Calculated properties

r²SCAN+U+rVV10 predicts that triclinic tungsten chloride (WCl3) in P1 has an energy of formation of -0.83 eV/atom.
r²SCAN+U gives triclinic Co2HAsO6 in P1 an energy of formation of -1.20 eV/atom.
r2SCAN meta-GGA predicts that YMg2 in Pnma has an energy of formation of -0.08 eV/atom. Experiment gives YMg2 (P63/mmc) a formation enthalpy of -42.61 kJ/mol (calorimetry).
r2SCAN meta-GGA gives trigonal intermetallic CrFe2 in P-3m1 an energy of formation of 0.19 eV/atom.
r2SCAN meta-GGA predicts that rhombohedral intermetallic Mg4Ag2Au in R-3m has an energy of formation of -0.27 eV/atom.
r2SCAN meta-GGA predicts that Li2TlRhF6 in C2/c has an energy of formation of -2.38 eV/atom.
r²SCAN+rVV10 gives monoclinic La6P2N in P2_1/c an energy of formation of -1.13 eV/atom.
r²SCAN+rVV10 gives rhombohedral rubidium lithium strontium iodide (RbLiSr2I6) in R3 an energy of formation of -1.74 eV/atom.
r2SCAN meta-GGA predicts that orthorhombic intermetallic CoRh5Ir6 in Immm has an energy of formation of 0.00 eV/atom.
r²SCAN+U predicts that rhombohedral EuMnC2O6 in R-3 has an energy of formation of -2.15 eV/atom.
r2SCAN meta-GGA gives orthorhombic intermetallic CuAl3 in Pnma an energy of formation of -0.08 eV/atom.
r2SCAN meta-GGA gives tetragonal intermetallic Ca2Pd5Al2Sn in P4/mbm an energy of formation of -0.75 eV/atom.
r2SCAN meta-GGA gives orthorhombic intermetallic Sr3Ag4In4 in Immm an energy of formation of -0.39 eV/atom.
r2SCAN meta-GGA predicts that tetragonal intermetallic Ti5CrGa2 in P-4m2 has an energy of formation of -0.28 eV/atom.
r²SCAN+rVV10 predicts that triclinic C9H18F3O3STe2 in P-1 has an energy of formation of -0.46 eV/atom.
r²SCAN+rVV10 predicts that monoclinic palladium hafnium telluride (PdHfTe2) in P2_1/c has an energy of formation of -0.80 eV/atom.